DFT results

| compound | space group | system | functional | remark | result | measured |
|---|---|---|---|---|---|---|
| spinel Fe2GeO4 | - | uniaxial strain ε = +1.6% along [111] | CHGNet 0.3.0 (machine-learned potential) | - | V/N 11.1 Å^3/atom | unstrained Fe2GeO4 (Fd-3m): volume = 10.63 Å³/atom (diffraction) |
| In3GaAl2N6 | P3m1 | - | optB88-vdW | doubtful: it includes the strain energy of another functional's geometry | E_form -0.54 eV/atom | - |
| CdIn2Se2Te2 | C2 | +3% strain along [100], no Poisson relaxation | DFT (LDA) | - | harmonic average of the effective mass of holes over crystal directions 0.153 m₀; strain energy per atom 5.758 meV per atom; uniaxial tensile stress (negative in compression) 2.004 GPa | - |
| ordered Hg0.5Zn0.5S0.5Se0.5 | R3m | - | Stillinger-Weber (force field) | - | K0 68 GPa | - |